[DD-r2SCANH with spin-orbit coupling] Cu2CdSiTe2S2 (Fmm2): theoretical band gap = 1.23 eV
[DFT (r2SCAN)] CaBe2N2 (I4/mcm): fraction of the positive contribution to thermal expansion canceled by modes with negative Grüneisen parameters at room temperature (r2SCAN) = 3 %, r2SCAN full-QHA average linear CTE at room temperature = 11.3 ppm/K, relaxation strength for thermoelastic damping (TED) at room temperature from r2SCAN = 12.37 parts per thousand
[r2SCAN+U] CaCrTeO6 (Cc): magnetic moment = 0.00 μB/atom
[DFT (r2SCAN)] BaCrF5 (P212121): maximum local moment m_max = 2.36 Bohr magnetons, μ0M = 0.00 T, energetic preference for ferromagnetism over the lowest-lying alternative ordering = -2 meV per magnetic atom
[r2SCAN+U, Reuss's bound at 300 K] hexagonal FeInO3: bulk modulus at room temperature (Reuss average, r2SCAN+U) = 180.9 GPa
[linear response in r2SCAN] ZrTi2Ga4 (I4/mmm): λep (r2SCAN, with any SOC correction) = 0.45
[DFT (r2SCAN)] Zr4TcZn3 (P4/mmm): modulus of rigidity (G) = 58 GPa, tensile modulus = 151 GPa
[isotropic Eliashberg theory in r2SCAN] Sc3SiSe2 (C2/c): r2SCAN-based isotropic Migdal–Eliashberg critical temperature corrected for spin-orbit interaction where applicable = 0.0 K
[DFT (r2SCAN)] Ag2BeSiS4 (I-4), (101) surface: surface energy σ = 0.47 J m⁻²
[DFT (PBEsol)] Nd2Rh3Al9 (Cmcm), (110) surface: surface energy σ = 1.73 J m⁻²
[r2SCAN+D4] HfGeTe4 (Cmc21): magnetic moment = 0.00 μB/atom
[hybrid DFT (HSE06)] CdIn4As4Se (R3m), temperature: 300: 4ph share of the total scattering rate of heat-carrying phonons at room temperature (HSE06 phonon BTE) = 16.8 %, Λ at κ_cum/κL = 0.5 (HSE06 phonon BTE, 300 K) = 250.8 nm
[HSEsol, of the electrons alone, at long wavelengths] Zn4Te3S (Pmn21): birefringence = 0.030, real part of the refractive index = 2.624
[Meep, on r2SCAN] Fe5Ir (Cmmm): dense-line contrast of the mask = 92.9 %, mask ΔBF between two pitches = 12.0 nm
[DFT (r2SCAN)] Mg2CdO3 (P-3m1): calculated density = 5.51 g/cc, E_hull (compound itself excluded from the hull) = 56 meV atom⁻¹, E_coh per atom = 4.52 eV per atom
[DFT (r2SCAN)] PrCoGe3 (I4mm): calculated density = 7.58 g/cc, E_hull (compound itself excluded from the hull) = -18 meV atom⁻¹, D(EF) = 0.34 per eV per atom
[hybrid DFT (HSE06)] AgZnGaS3 (Cm) (remark: without LO-TO splitting): ω_max(Γ) = 388 cm⁻¹
[AMSET without the carriers' screening of phonons (r2SCAN's bands fitted to HSE06's, with spin-orbit coupling)] Zn2GeSiN4 (P21): AMSET electron drift mobility at T = 600 K = 79 cm²/Vs, peak n-type thermoelectric power factor S²σ at 600 K from AMSET = 3.5 μW/(cm K²), thermoelectric power from AMSET for 10¹⁹ electrons/cm³ at 600 K = -200 μV K⁻¹, zT_max (n-type, 600 K, assumed κ_lat) = 0.18, μe (AMSET, 600 K, second-best axis) = 80 cm²/Vs, intrinsic electron–polar-phonon scattering rate at 600 K = 70.3 per ps
[DFT (r2SCAN)] Pd2InGa (P63/mmc), (21-30) surface: surface energy σ = 1.29 J m⁻²
[r2SCAN+rVV10] ZnGaAsS (R3m): bulk modulus = 76 GPa
[DFT (r2SCAN)] Mo4N3 (Imm2), (110) surface: surface energy σ = 2.53 J m⁻²
[r2SCAN+rVV10] KPt2Se3 (R-3m): calculated density = 7.41 g/cc, E_hull (compound itself excluded from the hull) = -37 meV atom⁻¹, E_coh per atom = 4.24 eV per atom
[DFT (r2SCAN)] ZnSiF6 (R-3): highest zone-centre vibrational wavenumber excluding the longitudinal-optical (LO) shift = 708 cm⁻¹, IR intensity ratio I_max/ΣI = 47 %, IIR of the most intense line = 1332 km/mol per formula unit, volume-normalized sum of all IR mode intensities = 32.08 km/mol per Å³, position of the strongest IR band = 700 cm⁻¹
[DFT (r2SCAN)] AlTaO4 (C2/m), temperature: 300: lattice thermal conductivity along the most conductive direction at room temperature (r2SCAN) = 22.99 W/(m K), average LTC at room temperature excluding isotope scattering, from r2SCAN Boltzmann transport calculations = 17.54 W/(m K), relative weight of four-phonon processes in the scattering of heat-conducting phonons at room temperature (r2SCAN Boltzmann transport) = 3.3 %, phonon mean-free-path at a normalised accumulated thermal conductivity of 0.5 at room temperature (Peierls–Boltzmann equation, r²SCAN) = 104.2 nm, lattice contribution to the thermal conductivity along a at room temperature (Boltzmann transport, r2SCAN functional) = 14.69 W/(m K), κ_lat,b (300 K, BTE, r2SCAN) = 22.99 W/(m K); vs measured: thermal conductivity 3.9 W/(m K) (polycrystal, 94.5% dense, 298 K, laser flash with DSC heat capacity)